Calculated properties

Within DFT (r2SCAN), T′-PdLa₂O₄ (space group I4/mmm, tetragonal) is found to have a volume of 14.8 Å³ per atom. Measurements on it find a volume of 14.82 Å³/atom (diffraction). Within DFT (r2SCAN), velikite (SnHgCu₂S₄) is found to have a net magnetic moment of 0.00 μB per atom. MgO: MgO with 2 B and 1 C added, and 1 Mg removed, in charge state −2, structure ec7ca0 was studied in PBEsol, where its energy from the start equals -1.58 eV. AgCdInS3 (space group P1) was studied in DFT (r2SCAN), where its formation energy equals -0.64 eV per atom. A (100) slab of PtSi₅₃ (space group F-43m, cubic) was studied in DFT (r2SCAN), where its surface energy equals 1.63 J/m². Within DFT (r2SCAN), AuKH₂ (space group P4/mmm, tetragonal) is found to have a density of 5.65 g/cm³, an energy above competing phases of 8 meV/atom and a cohesive energy of 2.52 eV/atom. Within r2SCAN+rVV10, tetragonal germanium oxide is found to have a volume of 9.2 Å³ per atom. In experiments on it, the volume is 9.23 Å³/atom (diffraction). MgCa₂Ge₂O₇ (space group P-42₁m, tetragonal) was studied in DFT (r2SCAN), where its density equals 3.67 g/cm³, its energy above competing phases equals 54 meV/atom and its cohesive energy equals 5.37 eV/atom.